Calculated properties

When Ba2CuAuO4 [P4/mmm] (ε_biax = -3% in the (100) plane) is calculated with HSE06 hybrid DFT (remark: doubtful: the cells may be in different spin or electronic states, so their differences needn't come from the stated change; without LO-TO splitting), the highest zone-center phonon is 645 cm-1.
When CsMg2Zn2As3 [Pmmm] is calculated with PET-OMAD-S+D3(BJ) (machine-learned potential) (remark: without LO-TO splitting), the highest zone-center phonon is 308 cm-1.
We ran Stillinger-Weber (force field) on Cd2HgZnTe4 [Cm] (remark: without LO-TO splitting) and found that its highest zone-center phonon is 256 cm-1.
We ran SevenNet-l3i5 (machine-learned potential) on Sn4GeSi3 [R3m] (+2.25% shear strain between [1-100] and [0001]) (remark: without LO-TO splitting) and found that its highest zone-center phonon is 400 cm-1.
We ran GGA-PBEsol on Hf3VCN3 [Pmmm] (remark: without LO-TO splitting) and found that its highest zone-center phonon is 670 cm-1.
When monoclinic yttrium sesquioxide is calculated with SevenNet-0+D3(BJ) (machine-learned potential) (remark: without LO-TO splitting), the highest zone-center phonon is 596 cm-1. When Y2O3 (Ia-3) is measured, the highest zone-centre phonon is 592 cm⁻¹ (powder, Raman).
We ran HSE06 hybrid DFT on Al3Ga2PAs4 [Imm2] (at 0.5 GPa) (remark: without LO-TO splitting) and found that its highest zone-center phonon is 431 cm-1.
When In2SSe2 [Imm2] is calculated with PET-OMat-S (machine-learned potential) (remark: without LO-TO splitting), the highest zone-center phonon is 326 cm-1.
We ran GGA-PBEsol on Sc2ZrN3 [Immm] (-1.5% strain applied along the [010] axis) (remark: without LO-TO splitting) and found that its highest zone-center phonon is 549 cm-1.
When elemental fluorine [Fmmm] (at 2 GPa) is calculated with rVV10 (remark: without LO-TO splitting), the highest zone-center phonon is 912 cm-1.
When HgZn4Te4S [I-4] is calculated with r2SCAN meta-GGA (remark: without LO-TO splitting), the highest zone-center phonon is 277 cm-1.
We ran HSE06 hybrid DFT on RhNi3Al4 [Im-3m] (remark: without LO-TO splitting) and found that its highest zone-center phonon is 371 cm-1.